Simulation summary

GW (G₀W₀@PBE) predicts that zinc-blende BP (space group F4̄3m) (at 20 GPa) has a calculated smallest valence-to-conduction band gap at the same k-point of 4.485 eV. Measurements on BP (F-43m) find a smallest direct gap of 4.25 eV (film, photo- and electroreflectance).
r²SCANh gives CdS (space group P63/mmc) a calculated smallest valence-to-conduction band gap at the same k-point of 1.958 eV. As measured, CdS (P63mc) has a band gap of 2.58 eV (at 1.3 K).
GFN1-xTB (tight binding) predicts that B1 N1 (space group P6̄m2) ((0001) in-plane biaxial strain of -2%) has a calculated smallest valence-to-conduction band gap at the same k-point of 4.133 eV. Measurements on B1 N1 (hexagonal (h-B1 N1), P63/mmc) find a smallest direct gap of 6.45 eV (film, doped, 300 K, photocurrent excitation spectroscopy).
PW91 predicts that rock-salt CaS (space group Fm3̄m) (at 1 GPa) has a calculated smallest valence-to-conduction band gap at the same k-point of 3.085 eV. In experiments on CaS (Fm-3m) at ambient pressure, the smallest direct gap is 5.3 eV.
PBEsol predicts that antifluorite Na₂Te ((001) in-plane biaxial strain of -2.4%) has a calculated smallest valence-to-conduction band gap at the same k-point of 2.063 eV.
PBE predicts that Ag1 Br6 Cs2 Y1 (space group Fm3̄m) has a calculated smallest valence-to-conduction band gap at the same k-point of 3.715 eV.
HSE06@PBE predicts that Al1 In2 N3 (space group P3̄m1) (shear strain of +4.5% between the [0001] and [112̄0] directions) has a calculated smallest valence-to-conduction band gap at the same k-point of 2.255 eV.
PBEsol gives hexagonal CdTe (space group P6₃mc) a calculated smallest valence-to-conduction band gap at the same k-point of 0.715 eV. Experimentally, CdTe (wurtzite, P63mc) has a band gap of 1.53 eV (nanostructure, micro-photoluminescence).
HSE06 gives macedonite (PbTiO₃) a calculated smallest valence-to-conduction band gap at the same k-point of 3.747 eV.
PBE gives Rb1 S2 Y1 (space group R3̄m) (-3% (0001) biaxial strain, out-of-plane dimension fixed) a calculated smallest valence-to-conduction band gap at the same k-point of 2.687 eV.
PBE0 gives ordered AlP₀.₅Sb₀.₅ (space group P4̄m2) (-1.2% uniaxial strain parallel to [110]) a calculated smallest valence-to-conduction band gap at the same k-point of 1.859 eV.
HSE06@PBE gives half-Heusler HfPtGe (space group F4̄3m) (+0.8% uniaxial strain parallel to [001]) a calculated smallest valence-to-conduction band gap at the same k-point of 1.935 eV.
r2SCAN predicts that ordered In₀.₅Ga₀.₅N (space group R3m) has a calculated smallest valence-to-conduction band gap at the same k-point of 0.543 eV. In experiments on In0.5Ga0.5N (alloy, wurtzite, P63mc), the band gap is 1.75 eV (film, 295 K, optical absorption).
PBEsol predicts that Al1 Sb1 (space group F4̄3m) ((001) in-plane biaxial strain of +4.5%) has a calculated smallest valence-to-conduction band gap at the same k-point of 0.837 eV. When unstrained Al1 Sb1 (zincblende, F-43m) is measured, the smallest direct gap is 2.22 eV (298 K, electroreflectance).
HSE06@PBE predicts that 3C-SiC (space group F4̄3m) (at 20 GPa) has a calculated smallest valence-to-conduction band gap at the same k-point of 5.876 eV. Measurements on SiC (3C, F-43m) at ambient pressure find a smallest direct gap of 6.0 eV (298 K).
PBE0@PBE gives Li3 Sb1 (space group Fm3̄m) (at 4.5 GPa) a calculated smallest valence-to-conduction band gap at the same k-point of 4.202 eV. Experiment gives Li3 Sb1 (Fm-3m) a smallest direct gap of 3.1 eV (film, optical).